At the DFT (PBEsol) level, beta-SrCN2 [R-3m] shows a C33 of 147.7 GPa, a C44 of 5.79 GPa and a Hill-averaged Poisson ratio of 0.389.
According to DFT (r2SCAN), NbZr2CN2 [P3m1, No. 156] has a C33 of 459.1 GPa, a C44 of 195.0 GPa, a Hill-averaged Poisson ratio of 0.235, a longitudinal sound velocity vl (polycrystalline) of 8.219 km/s, a transverse sound velocity vt of the polycrystalline aggregate of 4.839 km/s and a Debye temperature from elastic constants of 700.1 K.
According to PBE+D3(BJ), ordered Ge0.5Si0.5C [P-6m2, No. 187] has a C33 of 33.07 GPa, a C44 of 8.95 GPa and a Hill-averaged Poisson ratio of 0.243.
At the DFT (PBEsol) level, AlScYN3 [P3m1, No. 156] shows a C33 of 428.4 GPa, a C44 of 124.4 GPa, a Hill-averaged Poisson ratio of 0.249, a longitudinal sound velocity vl (polycrystalline) of 8.560 km/s, a transverse sound velocity vt of the polycrystalline aggregate of 4.951 km/s and a Debye temperature from elastic constants of 730.5 K.
At the DFT (PBEsol) level, YGaN2 [P3m1] shows a C33 of 179.3 GPa, a C44 of 29.99 GPa, a Hill-averaged Poisson ratio of 0.369, a longitudinal sound velocity vl (polycrystalline) of 5.813 km/s, a transverse sound velocity vt of the polycrystalline aggregate of 2.651 km/s and a Debye temperature from elastic constants of 363.8 K.
According to DFT (PBEsol), Ta2Co [I4/mcm] has a C33 of 398.3 GPa, a C44 of 79.79 GPa, a Hill-averaged Poisson ratio of 0.343, a longitudinal sound velocity vl (polycrystalline) of 4.778 km/s, a transverse sound velocity vt of the polycrystalline aggregate of 2.333 km/s and a Debye temperature from elastic constants of 316.1 K.
At the DFT (PBEsol) level, SrGaGeH [P3m1] (+1% biaxial strain in the (0001) plane) shows a C33 of 62.82 GPa, a C44 of 41.59 GPa, a strain energy per atom of 1.643 meV/atom, a ⟨σ∥⟩ (tension positive) of 1.494 GPa, a Hill-averaged Poisson ratio of 0.169 and a longitudinal sound velocity vl (polycrystalline) of 4.508 km/s.
According to DFT (PBEsol), alpha-Mg (at 2 GPa) has a C33 of 83.80 GPa, a C44 of 21.76 GPa, a Hill-averaged Poisson ratio of 0.283, a longitudinal sound velocity vl (polycrystalline) of 6.387 km/s, a transverse sound velocity vt of the polycrystalline aggregate of 3.513 km/s and a Debye temperature from elastic constants of 419.6 K. Experimentally, Mg (P63/mmc) at ambient pressure has a C33 of 61.7 GPa (single crystal, 298 K, adiabatic, ultrasonic pulse), a Poisson's ratio of 0.29 (isotropic), a longitudinal speed of sound of 5.8 km/s, a transverse speed of sound of 3.1 km/s (293 K) and a Debye temperature of 410 K. Experimentally, Mg (hexagonal close-packed, P63/mmc) at ambient pressure has a C44 of 16.67 GPa (single crystal, shear modulus in slip system, equal to 1/s44).
According to DFT (PBEsol), ordered Cd0.5Zn0.5Se [P3m1, No. 156] has a C33 of 105.8 GPa, a C44 of 16.79 GPa, a Hill-averaged Poisson ratio of 0.344, a longitudinal sound velocity vl (polycrystalline) of 3.871 km/s, a transverse sound velocity vt of the polycrystalline aggregate of 1.886 km/s and a Debye temperature from elastic constants of 215.1 K.
At the DFT (PBE) level, AlB2P3 [I-4m2, No. 119] shows a C33 of 262.7 GPa, a C44 of 104.3 GPa, a Hill-averaged Poisson ratio of 0.195, an empirically estimated Vickers hardness of 14.38 GPa, a longitudinal sound velocity vl (polycrystalline) of 9.646 km/s and a transverse sound velocity vt of the polycrystalline aggregate of 5.936 km/s.
At the DFT (PBEsol) level, Al5RhMoW [P4/mmm, No. 123] shows a C33 of 246.8 GPa, a C44 of 93.27 GPa, a Hill-averaged Poisson ratio of 0.321, a longitudinal sound velocity vl (polycrystalline) of 5.945 km/s, a transverse sound velocity vt of the polycrystalline aggregate of 3.052 km/s and a Debye temperature from elastic constants of 415.2 K.
According to optB88-vdW, wurtzite ZnTe [P63mc, No. 186] has a C33 of 90.72 GPa, a C44 of 18.29 GPa, a Hill-averaged Poisson ratio of 0.312, a longitudinal sound velocity vl (polycrystalline) of 3.736 km/s, a transverse sound velocity vt of the polycrystalline aggregate of 1.951 km/s and a Debye temperature from elastic constants of 208.8 K. Measurements on ZnTe (F-43m) find a Poisson's ratio of 0.3 and a longitudinal speed of sound of 3.8 km/s (298 K). Measurements on ZnTe (phase not stated) find a Debye temperature of 220 K (calorimetric, T to 0 limit, from fit to heat capacity data).
At the DFT (r2SCAN) level, Al5RhTa2 [P4/mmm, No. 123] shows a C33 of 245.5 GPa, a C44 of 95.24 GPa, a Hill-averaged Poisson ratio of 0.274, a longitudinal sound velocity vl (polycrystalline) of 5.774 km/s, a transverse sound velocity vt of the polycrystalline aggregate of 3.223 km/s and a Debye temperature from elastic constants of 427.7 K.
According to PBE+D3(BJ), hexagonal H2CdO2 (-2.4% biaxial strain in the (0001) plane) has a C33 of 61.69 GPa, a C44 of 17.41 GPa, a strain energy per atom of 5.441 meV/atom, a ⟨σ∥⟩ (tension positive) of -3.584 GPa and a Hill-averaged Poisson ratio of 0.312.
According to DFT (PBEsol), HgSrO2 [R-3m, No. 166] has a C33 of 193.7 GPa, a C44 of 5.19 GPa and a Hill-averaged Poisson ratio of 0.387.
At the DFT (PBEsol) level, scheelite-type WBaO4 [I41/a, No. 88] shows a C33 of 83.08 GPa, a C44 of 26.65 GPa, a Hill-averaged Poisson ratio of 0.325, a longitudinal sound velocity vl (polycrystalline) of 3.860 km/s, a transverse sound velocity vt of the polycrystalline aggregate of 1.968 km/s and a Debye temperature from elastic constants of 258.1 K.
According to DFT (PBEsol), VZr2CN2 [P-3m1, No. 164] (remark: doubtful) has a C33 of 470.2 GPa, a C44 of 199.5 GPa, an unscreened plasma energy averaged over polarisation directions of 4.152 eV, an ωp (basal plane) of 4.174 eV, an intraband plasma frequency ωp (E ∥ c) of 4.106 eV and a directionally averaged resistivity–mean free path product of 13.77 10⁻¹⁶ Ω m².
At the DFT (PBEsol) level, CaGeO3 [R-3c, No. 167] shows a C33 of 78.43 GPa, a C44 of 33.19 GPa, a Hill-averaged Poisson ratio of 0.302, a longitudinal sound velocity vl (polycrystalline) of 5.622 km/s, a transverse sound velocity vt of the polycrystalline aggregate of 2.993 km/s and a Debye temperature from elastic constants of 411.4 K. When CaGeO3 (perovskite, Pnma) is measured, the longitudinal speed of sound is 8.15 km/s (isotropic aggregate) and the transverse speed of sound is 4.59 km/s (isotropic aggregate).
At the DFT (PBEsol) level, ordered AlP0.5As0.5 [P-4m2, No. 115] (+3% biaxial strain in the (001) plane) shows a C33 of 94.24 GPa, a C44 of 55.49 GPa, a strain energy per atom of 13.31 meV/atom, a ⟨σ∥⟩ (tension positive) of 3.198 GPa, a Hill-averaged Poisson ratio of 0.252 and a longitudinal sound velocity vl (polycrystalline) of 6.487 km/s.
According to DFT (PBEsol), BeLiP [P4/nmm, No. 129] has a C33 of 117.0 GPa, a C44 of 42.65 GPa, a Hill-averaged Poisson ratio of 0.215, a longitudinal sound velocity vl (polycrystalline) of 7.845 km/s, a transverse sound velocity vt of the polycrystalline aggregate of 4.726 km/s and a Debye temperature from elastic constants of 665.9 K.
At the DFT (r2SCAN) level, NbZr2HfN4 [P-6m2, No. 187] shows a C33 of 552.4 GPa, a C44 of 125.6 GPa, a Hill-averaged Poisson ratio of 0.258, a longitudinal sound velocity vl (polycrystalline) of 7.341 km/s, a transverse sound velocity vt of the polycrystalline aggregate of 4.194 km/s and a Debye temperature from elastic constants of 613.6 K.
According to DFT (PBEsol), TiSi3C4 [P-4m2, No. 115] (+2% biaxial strain in the (001) plane) has a C33 of 298.9 GPa, a C44 of 92.86 GPa, a strain energy per atom of 9.204 meV/atom, a ⟨σ∥⟩ (tension positive) of 6.740 GPa, a Hill-averaged Poisson ratio of 0.271 and a longitudinal sound velocity vl (polycrystalline) of 9.832 km/s.
According to DFT (r2SCAN), Al2WNb3C2 [P3m1, No. 156] has a C33 of 318.1 GPa, a C44 of 153.7 GPa, a Hill-averaged Poisson ratio of 0.236, a longitudinal sound velocity vl (polycrystalline) of 6.761 km/s, a transverse sound velocity vt of the polycrystalline aggregate of 3.974 km/s and a Debye temperature from elastic constants of 541.7 K.
According to DFT (PBEsol), hcp Zn [P63/mmc] (at 12 GPa) has a C33 of 133.3 GPa, a C44 of 51.01 GPa, a Hill-averaged Poisson ratio of 0.303, a longitudinal sound velocity vl (polycrystalline) of 5.127 km/s, a transverse sound velocity vt of the polycrystalline aggregate of 2.727 km/s and a Debye temperature from elastic constants of 387.3 K. In experiments on Zn (P63/mmc) at ambient pressure, the C33 is 61 GPa (single crystal, 298 K, adiabatic), the Poisson's ratio is 0.25 (polycrystal, 295 K), the longitudinal speed of sound is 4.17 km/s (polycrystal, 293 K) and the transverse speed of sound is 2.44 km/s (polycrystal, 295 K). In experiments on Zn (hcp, P63/mmc) at ambient pressure, the C44 is 38.3 GPa (single crystal, 298 K) and the Debye temperature is 327 K (approximate).
At the DFT (PBEsol) level, CuAu-ordered GaAlN2 [P-4m2] (+2.4% biaxial strain in the (001) plane) shows a C33 of 228.5 GPa, a C44 of 161.2 GPa, a strain energy per atom of 9.627 meV/atom, a ⟨σ∥⟩ (tension positive) of 5.772 GPa, a Hill-averaged Poisson ratio of 0.247 and a longitudinal sound velocity vl (polycrystalline) of 8.343 km/s.
According to DFT (r2SCAN), Co6WNb [P-6m2, No. 187] has a C33 of 539.6 GPa, a C44 of 128.1 GPa, a Hill-averaged Poisson ratio of 0.283, a longitudinal sound velocity vl (polycrystalline) of 6.472 km/s, a transverse sound velocity vt of the polycrystalline aggregate of 3.563 km/s and a Debye temperature from elastic constants of 524.9 K.
According to DFT (PBEsol), InGaN2 [P-4m2] has a C33 of 220.3 GPa, a C44 of 104.4 GPa, a Hill-averaged Poisson ratio of 0.301, an empirically estimated Vickers hardness of 11.07 GPa, a longitudinal sound velocity vl (polycrystalline) of 6.220 km/s and a transverse sound velocity vt of the polycrystalline aggregate of 3.321 km/s.
At the DFT (PBEsol) level, ordered In0.5Al0.5N [P3m1, No. 156] (-1.6% biaxial strain in the (0001) plane) shows a C33 of 365.5 GPa, a C44 of 58.54 GPa, a strain energy per atom of 6.833 meV/atom, a ⟨σ∥⟩ (tension positive) of -5.364 GPa, a Hill-averaged Poisson ratio of 0.311 and a longitudinal sound velocity vl (polycrystalline) of 7.053 km/s.
According to DFT (r2SCAN), HfTi2NbN4 [P-6m2] has a C33 of 621.2 GPa, a C44 of 106.5 GPa, a Hill-averaged Poisson ratio of 0.268, a longitudinal sound velocity vl (polycrystalline) of 7.711 km/s, a transverse sound velocity vt of the polycrystalline aggregate of 4.341 km/s and a Debye temperature from elastic constants of 660.0 K.
At the rev-vdW-DF2 level, SiC [P-6m2, No. 187] (-0.5% biaxial strain in the (0001) plane) shows a C33 of 32.57 GPa, a C44 of 11.18 GPa, a strain energy per atom of 1.570 meV/atom, a ⟨σ∥⟩ (tension positive) of -3.524 GPa and a Hill-averaged Poisson ratio of 0.245. When unstrained SiC (α, P63mc) is measured, the Poisson's ratio is 0.16 (ceramic, sintered).
At the DFT (r2SCAN) level, MgGeN2 [P3m1, No. 156] shows a C33 of 293.2 GPa, a C44 of 60.76 GPa, a Hill-averaged Poisson ratio of 0.274, a longitudinal sound velocity vl (polycrystalline) of 7.676 km/s, a transverse sound velocity vt of the polycrystalline aggregate of 4.285 km/s and a Debye temperature from elastic constants of 620.5 K.
According to DFT (PBEsol), tetragonal PbTiO3 [P4mm] (+0.8% biaxial strain in the (001) plane) has a C33 of 56.39 GPa, a C44 of 52.38 GPa, a strain energy per atom of 0.622 meV/atom, a ⟨σ∥⟩ (tension positive) of 1.046 GPa, a Hill-averaged Poisson ratio of 0.259 and a longitudinal sound velocity vl (polycrystalline) of 4.310 km/s. When unstrained PbTiO3 (P4mm) is measured, the C44 is 65 GPa (single crystal, Brillouin scattering). When unstrained PbTiO3 (perovskite, P4mm) is measured, the Poisson's ratio is 0.2 (ceramic, approximate). When unstrained PbTiO3 (tetragonal, P4mm) is measured, the C33 is 66 GPa.